Q: What does HISS give for Bi$_{4}$CuPd$_{3}$Sr$_{2}$ [P-4m2] (-1.6% uniaxial strain along [100])?
A: The computed band gap is 0.00 eV.

Q: What does HSE06+D3(BJ) give for AuCNO [R-3] (on the lattice of AgNCO)?
A: The computed band gap is 2.78 eV.

Task: estimate the r2SCAN+D3(BJ) result for C14H10N4Se4 [P-1] (at 1 GPa).
Answer: computed band gap 0.00 eV

Task: estimate the LDA result for Ti$_{4}$W$_{5}$ [I4/mmm].
Answer: computed band gap 0.00 eV

Task: estimate the SOGGA11-X result for HfPbPd [F-43m].
Answer: computed band gap 1.56 eV

Task: estimate the HSE06 result for AuCuK$_{2}$Se$_{2}$ [C2/m] (+1.5% biaxial strain in the (010) plane).
Answer: computed band gap 2.38 eV

Task: estimate the HSE12s result for Ga$_{5}$Ni$_{2}$Sr [Immm].
Answer: computed band gap 0.00 eV

Task: estimate the HSE12s result for Ba3CaTe2Se2 [Cmmm].
Answer: computed band gap 2.38 eV

Task: estimate the HSEsol result for α-PbO2-type tin dioxide (-1.2% uniaxial strain along [001]).
Answer: computed band gap 3.13 eV
In experiments on SnO2 (Pbcn), the band gap is 3.74 eV (film, optical transmission).

Q: What does r2SCAN0 give for C$_{7}$H$_{4}$BrNO [P2$_{1}$] (at 2 GPa)?
A: The computed band gap is 4.25 eV.

Q: What does HSE06 give for MgNb$_{2}$S$_{4}$ [Pnnm]?
A: The computed band gap is 0.92 eV.

Task: estimate the GW (G₀W₀@r2SCAN) result for Bi$_{3}$SbSe$_{2}$Te$_{4}$ [Pm] (-2% biaxial strain in the (010) plane).
Answer: computed band gap 0.36 eV

Task: estimate the N12-SX result for Mo3WTe2S2Se4 [Pm].
Answer: computed band gap 0.79 eV

Q: What does HSE06 give for ZrNi4Sb [F-43m]?
A: The computed band gap is 0.00 eV.

Q: What does sX-LDA give for aluminum niobate (AlNbO$_{4}$) [Cmcm]?
A: The computed band gap is 5.13 eV.

Task: estimate the HSE06 result for HfTi2VO8 [C222] (+1.6% biaxial strain in the (100) plane).
Answer: computed band gap 2.49 eV

Task: estimate the LAK result for AuBi$_{2}$Zr$_{6}$ [P-62m].
Answer: computed band gap 0.00 eV

Q: What does HSE06 give for a sheet of GeBiSbTe4 (+3.6% biaxial strain in its plane)?
A: The computed band gap is 0.33 eV.

Task: estimate the PBEsol result for IrCo2PtAl4 [R-3m].
Answer: computed band gap 0.00 eV

Task: estimate the BEEF-vdW result for Nb2Ru3IrCo2 [Pmm2] (at 15 GPa).
Answer: computed band gap 0.00 eV

Task: estimate the optB88-vdW result for BaBiFTe$_{2}$ [C2/m].
Answer: computed band gap 0.47 eV

Q: What does GW (G₀W₀@r2SCAN) give for Cd$_{2}$Se$_{3}$Te$_{2}$Zn$_{3}$ [R3m] (at 1.5 GPa)?
A: The computed band gap is 1.04 eV.

Q: What does mTASK give for Hf$_{2}$Se$_{6}$Sn [C2/m]?
A: The computed band gap is 1.14 eV.

Task: estimate the OFR2 result for Nb$_{8}$Ni [I4/mmm].
Answer: computed band gap 0.00 eV

Task: estimate the MGGAC result for Sc2Si4O11 [P-1] (at 6 GPa).
Answer: computed band gap 4.89 eV

Task: estimate the r2SCAN result for Al$_{2}$Co$_{3}$ [R-3m].
Answer: computed band gap 0.00 eV

Task: estimate the HSE06 result for Mo$_{2}$SeTe$_{7}$W$_{2}$ [P3m1] (-1% uniaxial strain along [1-100]).
Answer: computed band gap 0.85 eV

Task: estimate the PBEsol+DMFT result for BiFeNbO$_{6}$Sr [R3] (-2.25% biaxial strain in the (0001) plane).
Answer: computed band gap 1.38 eV

Q: What does HSE06 give for Zr3GeO8 [I-42m] (+3.6% shear strain between [001] and [110])?
A: The computed band gap is 5.78 eV.

Task: estimate the HSE06 result for Br$_{2}$Li$_{4}$O [I4/mmm] (+2% biaxial strain in the (110) plane).
Answer: computed band gap 5.89 eV

Task: estimate the HSE06 result for Be$_{2}$HgSe$_{5}$Zn$_{2}$ [R3m].
Answer: computed band gap 1.55 eV

Q: What does LDA give for FeMn$_{2}$Si [I4/mmm]?
A: The computed band gap is 0.00 eV.